DFT results

Crystal	Space group	System	lab value	Theory	Result
aluminum diboride (AlB2)	P6/mmm, no. 191	lattice parameters set to MgB2 values	-	PET-OMAD-S (machine-learned potential)	wavenumber of the lowest-lying optical phonon at the Brillouin zone centre (negative if imaginary) 194.4 cm^-1
NaK2Cl3	P-3m1, no. 164	(0001) in-plane biaxial strain of +1.2%	-	PBE	lattice strain perpendicular to the (0001) planes -1.072 %
titania (TiO2)	C222_1, no. 20	-	TiO2 (P42/mnm): volume = 10.39 Å³/atom (300 K, diffraction)	PBE	volume 24.6 Å³/atom
GeSnPSb	R3m, no. 160	-	-	RPBE	average DOS within approximately ±0.2 eV of the Fermi level 0.245 states/eV per atom; mean Fermi velocity ⟨vF⟩ 5.527 10⁵ m/s
palladium monosilicide (PdSi)	Pm-3m, no. 221	-	-	PBE	average DOS within approximately ±0.2 eV of the Fermi level 0.341 states/eV per atom; mean Fermi velocity ⟨vF⟩ 9.294 10⁵ m/s
B4 magnesia	-	under 1.5 GPa	MgO (NaCl type, Fm-3m) at ambient pressure: electronic permittivity = 3; MgO (periclase, Fm-3m) at ambient pressure: refractive index = 1.73 (single crystal, visible)	PBEsol	wavenumber of the lowest-lying optical phonon at the Brillouin zone centre (negative if imaginary) 291.8 cm^-1; average ε∞ 2.988; polarization-averaged long-wavelength refractive index 1.729; Δn (ne − no) 0.003
Al5Rh	Amm2, no. 38	-	-	PBEsol	volume 15.1 Å³/atom
ordered Sn0.75Ge0.25O	Cm, no. 8	-	-	rev-vdW-DF2	formation energy -1.29 eV/atom